Simulation summary

Compound	Space group	System	expt.	Theory	Remark	Result
Ir-Co compound IrCo2	P-3m1	Ni_Ir, doped with 25% nickel and biaxially strained by -0.8% in the (0001) plane	-	DFT (r2SCAN)	-	DOS within ~0.4 eV of EF 0.927 states/eV per atom; DOS spin polarization near EF -41.58 %; net spin magnetisation per cell 16.18 Bohr magnetons; highest spin magnetic moment among all atomic sites 1.942 Bohr magnetons
strontium ruthenium arsenide SrRu2As2	I4/mmm	(100) slab, 8.3 Å slab	-	DFT-PBEsol	-	work function Φ 4.1 eV
α-quartz GeO2	P3221	(0001) surface, 5.8 Å film	-	DFT (LDA)	doubtful: it includes the strain energy of another functional's geometry	E_surf 1.8 J m⁻²
Hf5MnAs4	C2/m	-	-	DFT-PBE	-	magnetic moment per atom 0.1 μB/atom
Co-Al compound CoAl7	P2/m	-	-	DFT-PBEsol	-	volume 15 Å³/atom
cubic ZnTe	-	Al_Zn, 1 out of 16	-	DFT-PBE	-	unit-cell parameter a 6.210 Å; mean distance between the dopant and its 4 nearest neighbours 2.706 Å; volume change per atom 1.460 %
iron nickel boride FeNiB	Ima2	(010) slab, 7.5 Å slab	-	DFT (r2SCAN)	doubtful: it includes the strain energy of another functional's geometry	E_surf 2.9 J m⁻²
CsTeO4	I4_1/amd	-	-	DFT-PBEsol	-	DOS within ~0.4 eV of EF 0.832 states/eV per atom
HfSiO4	F-43m	neutral V_Hf, 24 atoms per supercell, pure elements as reference	-	r2SCAN+D3(BJ)	doubtful: it includes the strain energy of another functional's geometry	defect formation enthalpy ΔHf 17.8 eV
W4Se7Te	P3m1	neutral V_W (site 3 of 4), 36 atoms per supercell, pure elements as reference	-	rev-vdW-DF2	doubtful: it includes the strain energy of another functional's geometry	defect formation enthalpy ΔHf 3.2 eV
zirconium nickel nitride Zr4Ni2N	Fd-3m	-	-	DFT (r2SCAN)	-	DOS within ~0.4 eV of EF 0.828 states/eV per atom
lead selenide PbSe	-	(001)-cut slab, thickness of about 9 Å, with substitution of the outermost Pb by Mg	-	MS2	-	IP 5.1 eV
perovskite CaRuO3 (100)	-	8.3 Å slab	-	DFT-PBEsol	-	magnetic moment per atom 0.3 μB/atom
indium copper oxide InCu3O2	R-3m	-	-	SevenNet-0 (machine-learned potential)	doubtful: it relaxed to a cell whose proportions differ from the given one's by over 8%	bulk modulus 76 GPa
hexagonal close-packed Y (11-20)	-	9.0 Å slab	-	DFT (LDA)	doubtful: it includes the strain energy of another functional's geometry	E_surf 1.2 J m⁻²
CsBe2BO3F2	R32	P_O, 1 out of 12	-	DFT-PBEsol	-	net spin magnetisation per cell 1 Bohr magnetons; highest spin magnetic moment among all atomic sites 0.198 Bohr magnetons
Ge3SiO8	P2/m	-	-	rigid-ion Morse (force field)	-	Voigt–Reuss–Hill shear modulus 156.5 GPa; VRH Young's modulus 397.6 GPa; ν_VRH 0.270; vL (polycrystal) 9.368 km s⁻¹; shear sound speed (polycrystalline) 5.256 km s⁻¹; Debye temperature from elastic constants 833.1 K
4H-CdI2	-	2D sheet, 2-layer slab	CdI2 (P63mc): smallest direct gap 3.8 eV (at an unstated temperature, by optical reflectivity, on a single crystal)	DFT-PBEsol	-	calculated minimum vertical band gap 2.445 eV
GeSb2Se2Te2	R-3m	(10-11) surface, 11.0 Å film	-	r2SCAN+SOC	doubtful: it includes the strain energy of another functional's geometry	E_surf 0.1 J m⁻²
Sn2SSe3	P2_1/m	2D sheet, 2-layer slab	-	RPBE+D3	-	CBM depth below vacuum 4.9 eV
Ni2SeTe	P4mm	2D sheet, layer number N = 1	-	DFT (LDA)	-	formation energy from the elements -0.1 eV/atom
Sn2GeZnO4	Pm	2D sheet, 2-layer slab	-	vdW-DF-cx	doubtful	IP 4.1 eV
titanium palladium silicide TiPdSi2	Pmn2_1	-	-	PET-MAD-S 1.6 (machine-learned potential)	-	bulk modulus 140 GPa
cadmium sulfide CdS	-	(11-20)-cut slab, ≈8-Å-thick layer	-	HSE03	-	calculated bandgap 2.6 eV
cobalt nickel antimonide Co3Ni3Sb2	P4mm	Cu_Ni (next to 4 Co, 4 Ni and 4 Sb), x_Cu = 8.33%	-	DFT-PBEsol	doubtful: the average over energy may be far from the value at the Fermi level itself, and can even change the other way	DOS spin polarization near EF -12.94 %
orthorhombic SnSe	Pnma	2D sheet, 3-layer slab	SnSe (orthorhombic (GeS-type, Pnma)): electron affinity 4.03 eV ((100) face, photoemission plus optical absorption)	hybrid DFT (HSE06)	-	CBM depth below vacuum 3.4 eV
BiSbSTe2	Cm	-	-	DFT (r2SCAN)	-	formation energy from the elements -0.2 eV/atom
Si2C (010)	C222_1	7.3 Å slab	-	BLYP	doubtful: it includes the strain energy of another functional's geometry	E_surf 1.0 J m⁻²
strontium calcium magnesium fluoride Sr2CaMgF8	I4/mmm	-	-	DFT-PBE	-	formation energy from the elements -3.7 eV/atom
magnesium cadmium oxide Mg5CdO6	C2/m	(100) slab, 9.2 Å slab	-	DFT-PBE	-	CBM depth below vacuum 3.4 eV
CuAu-ordered InGaP2	-	-	-	DFT-PBEsol	-	hole eff. mass (directional harmonic avg.) 0.161 m_e; highest phonon frequency at q = 0 for the cell used in the calculation 340.3 1/cm; mixing energy relative to GaP and InP in the F-43m structure 24.39 meV per atom
Li2AuGa	F-43m	-	-	DFT (r2SCAN)	-	formation energy from the elements -0.5 eV/atom